DFT results

AlInCu$_{2}$S$_{4}$ in I$\bar{4}$, #82; r²SCAN; mean atomic volume 19.7 Å^3/atom
Ga$_{3}$Ti$_{4}$Ge$_{5}$ in I$\bar{4}$m2, #119; r²SCAN; mean atomic volume 15.9 Å^3/atom
Bi$_{3}$La$_{4}$Te in I4/mmm, #139; r²SCAN; mean atomic volume 36.2 Å^3/atom
Cu$_{2}$SrAs$_{2}$ in I4/mmm, #139; r2SCAN+rVV10; mean atomic volume 18.7 Å^3/atom
BiAsTeSe$_{2}$ in R3m, #160; optB86b-vdW; mean atomic volume 27.6 Å^3/atom
In$_{6}$CoY$_{2}$ in Cmmm, #65; r²SCAN; mean atomic volume 24.5 Å^3/atom
Ti$_{36}$Hf$_{12}$C$_{25}$ in P$\bar{3}$1m, #162, nonmagnetic calculation; r²SCAN; mean atomic volume 13.9 Å^3/atom
Bi$_{3}$Pt in Im$\bar{3}$, #204; r²SCAN; mean atomic volume 30.4 Å^3/atom
Cu12PtO4(PO4)3 in Cm; r²SCAN; mean atomic volume 11.7 Å^3/atom
ZnGa2GeN4 in Pmn21; r²SCAN; mean atomic volume 11.4 Å^3/atom
Nb$_{12}$ZnSe$_{16}$ in P$\bar{1}$, #2; r2SCAN+rVV10; mean atomic volume 20.9 Å^3/atom
schafarzikite-type MgSb$_{2}$O$_{4}$; r²SCAN; mean atomic volume 15.4 Å^3/atom
Rh$_{3}$LuB in Pm$\bar{3}$m, #221; r²SCAN; mean atomic volume 14.2 Å^3/atom [expt.: volume 13.99 Å³/atom (diffraction)]
CoMn$_{2}$B$_{2}$ in Cmmm, #65; r²SCAN; mean atomic volume 9.2 Å^3/atom
Ca2CoMoO6 in C2/m; r2SCAN+U; mean atomic volume 11.6 Å^3/atom
Ca$_{7}$HgO$_{16}$ in P1, #1; r2SCAN0; mean atomic volume 12.4 Å^3/atom
Pm$_{16}$TeSe$_{7}$O$_{48}$ in P$\bar{1}$, #2; r²SCAN; mean atomic volume 13.2 Å^3/atom
In2SnSe4 in Cc; r2SCAN+rVV10; mean atomic volume 28.9 Å^3/atom
Sn$_{11}$HfO$_{24}$ in Pmmm, #47; r²SCAN; mean atomic volume 12.1 Å^3/atom
CuAsTe in Pnma; GGA-PBEsol; mean atomic volume 24.1 Å^3/atom
NiMo$_{5}$Ta$_{6}$ in Immm, #71; r²SCAN; mean atomic volume 16.3 Å^3/atom
OsSn$_{2}$Pt$_{3}$Te$_{6}$ in P$\bar{3}$m1, #164; r2SCAN+rVV10; mean atomic volume 24.7 Å^3/atom
Pd5InSe2 in I4/mmm; rev-vdW-DF2; mean atomic volume 18.3 Å^3/atom
La2Sn2O7 in Fd-3m; HSEsol; mean atomic volume 13.6 Å^3/atom
NiAs-type NiSe, nonmagnetic calculation; r2SCAN+rVV10; mean atomic volume 15.0 Å^3/atom [expt.: NiSe (P63/mmc): volume 15.55 Å³/atom (diffraction)]
Zn3In2Se6 in R3; HSE; mean atomic volume 26.1 Å^3/atom
cubic Laves phase Rh$_{2}$Sr; r²SCAN; mean atomic volume 19.0 Å^3/atom
RuZrSi in P$\bar{6}$2m, #189; GGA-PBEsol; mean atomic volume 15.6 Å^3/atom [expt.: volume 15.78 Å³/atom (diffraction)]
YTe$_{3}$ in Cmcm, #63; r2SCAN+rVV10; mean atomic volume 30.0 Å^3/atom
GaCdPS in R3m, #160; r2SCANh; mean atomic volume 22.4 Å^3/atom
orthorhombic InLaO$_{3}$; GGA-PBEsol; mean atomic volume 13.9 Å^3/atom [expt.: volume 13.97 Å³/atom (295 K, diffraction)]
AuZn$_{16}$Tl$_{15}$Li$_{16}$S$_{32}$ in P1, #1; r²SCAN; mean atomic volume 21.1 Å^3/atom